Calculated properties

According to hybrid DFT (HSE06), triclinic TiAl₂Mn₅K₃O₁₆ (P1, triclinic) has a calculated Eg (direct) of 2.83 eV.
At the hybrid DFT (HSE06) level, cubic HgCs₂Te (Fm3̄m, cubic) shows a calculated Eg (direct) of 2.69 eV.
According to hybrid DFT (HSE06), monoclinic Tl₂Ge₂S₅ (C2/c, monoclinic) has a calculated Eg (direct) of 3.00 eV.
At the hybrid DFT (HSE06) level, tetragonal Co₃O₂F₄ (P4₂/mnm, tetragonal) shows a calculated Eg (direct) of 2.24 eV.
According to r2SCAN+U, trigonal TiGaIn₃Fe₆MnO₁₈ (P3, trigonal) has a calculated Eg (direct) of 1.59 eV.
At the hybrid DFT (HSE06) level, orthorhombic Li₄SbN₃ (Ibca, orthorhombic) shows a calculated Eg (direct) of 2.93 eV.
According to hybrid DFT (HSE06), monoclinic Fe₆Sr₃BaO₁₂Te₂ (C2/m, monoclinic) has a calculated Eg (direct) of 2.55 eV and a calculated band gap including spin-orbit coupling of 2.18 eV.
According to hybrid DFT (HSE06), Fe3GaN4 (I-42m) has a calculated Eg (direct) of 2.40 eV.
According to hybrid DFT (HSE06), Cs2MnSnCl6 (Fm-3m) has a calculated Eg (direct) of 3.54 eV, a crystal density of 3.50 g cm⁻³ and an energy relative to competing phases of 26 meV/atom.
At the r2SCAN+rVV10 level, orthorhombic Co₂La₂S₅ (Pnma, orthorhombic) shows a calculated Eg (direct) of 0.58 eV.
At the hybrid DFT (HSE06) level, C13Sb2H2Br6 (P-1) shows a calculated Eg (direct) of 0.81 eV.
According to DFT (r2SCAN), Na2GaBO4 (P-1) has a calculated Eg (direct) of 4.25 eV.
At the hybrid DFT (HSE06) level, orthorhombic Os₂Ca₂O₇ (Imm2, orthorhombic) shows a calculated Eg (direct) of 1.67 eV. In experiments on Os2Ca2O7 (weberite, orthorhombic, Imma), the band gap is 0.24 eV (20 K, optical reflectance).
At the hybrid DFT (HSE06) level, Ca3C3I2 (Cmcm) shows a calculated Eg (direct) of 1.89 eV.
At the r2SCAN+rVV10 level, As2TeS2 (Pnma) shows a calculated Eg (direct) of 0.51 eV.
At the hybrid DFT (HSE06) level, tetragonal BeF₂ (beryllium fluoride) (I4̄2d, tetragonal) shows a calculated Eg (direct) of 10.74 eV.
At the DFT (r2SCAN) level, monoclinic CuBa₂Te₃ (C2/m, monoclinic) shows a calculated Eg (direct) of 1.26 eV.
According to DFT (r2SCAN), orthorhombic AlY₃N₄ (Pmn2₁, orthorhombic) has a calculated Eg (direct) of 0.96 eV.
According to r2SCANh, CsCl-type CsI (Pm-3m) has a calculated Eg (direct) of 5.13 eV, a calculated band gap including spin-orbit coupling of 4.80 eV, a crystal density of 4.38 g cm⁻³ and an energy relative to competing phases of -271 meV/atom. As measured, CsI (Pm-3m) has a band gap of 6.4 eV, a band gap of 6.4 eV (host lattice of activated phosphor) and a density of 4.51 g/cm³ (cubic, 298 K).
According to r2SCAN+U, wurtzite cobalt(II) oxide has a calculated Eg (direct) of 1.33 eV.
According to r2SCAN+U, RbMoO2 (R-3m) has a calculated Eg (direct) of 3.42 eV.
At the hybrid DFT (HSE06) level, rhombohedral AlB₃C₃ (R3̄c, rhombohedral) shows a calculated Eg (direct) of 1.83 eV.
At the hybrid DFT (HSE06) level, tetragonal Zr₄Y₄O₅N₄I₆ (I4̄m2, tetragonal) shows a calculated Eg (direct) of 2.30 eV and a calculated band gap including spin-orbit coupling of 2.07 eV.
At the hybrid DFT (HSE06) level, cubic Cr₂MgTe₄ (Fd3̄m, cubic) shows a calculated Eg (direct) of 1.31 eV.
At the hybrid DFT (HSE06) level, CaSiO3 (R-3) shows a calculated Eg (direct) of 6.33 eV.
According to hybrid DFT (HSE06), triclinic Mn₂F₅ (P1̄, triclinic) has a calculated Eg (direct) of 2.95 eV, a crystal density of 3.58 g cm⁻³ and an energy relative to competing phases of -6 meV/atom. Experiment gives Mn2F5 (phase not stated) a density of 3.86 g/cm³ (powder, directly measured, not X-ray).
According to DFT (r2SCAN), tetragonal CuLaSrN₂ (P4/nmm, tetragonal) has a calculated Eg (direct) of 0.09 eV.
At the r2SCAN+rVV10 level, triclinic AlHg₃CuO₅ (P1, triclinic) shows a calculated Eg (direct) of 1.11 eV.
At the DFT (r2SCAN) level, monoclinic Ni₃YCa₅O₁₂ (C2, monoclinic) shows a calculated Eg (direct) of 0.53 eV.
At the hybrid DFT (HSE06) level, monoclinic BiAuCs₂ (P2₁/m, monoclinic) shows a calculated Eg (direct) of 1.14 eV.
According to r2SCAN+rVV10, ZrSn2Se6 (R-3m) has a calculated Eg (direct) of 1.10 eV.
At the r2SCAN+U level, monoclinic TiGaO₃ (P2₁/c, monoclinic) shows a calculated Eg (direct) of 2.72 eV.